Calculated properties

TiO2 [P42/nmc], on the lattice of HfO2 by HSE06 => theoretical smallest direct gap 3.596 eV [measured: unstrained TiO2 (anatase, I41/amd): smallest direct gap = 3.98 eV (experiment quoted from earlier work)]
MgCdSeTe [P3m1, No. 156] by PBE0@PBE => theoretical smallest direct gap 2.345 eV
orthorhombic BaTiO₃, ε_biax = +1% in the (100) plane by LDA => theoretical smallest direct gap 2.680 eV [measured: unstrained BaTiO3 (tetragonal, P4mm): smallest direct gap = 3.05 eV (single crystal, 298 K, from k^2 extrapolation, optical absorption edge)]
BaCaSn₂O₆ [Pm, No. 6] by PBE => theoretical smallest direct gap 1.456 eV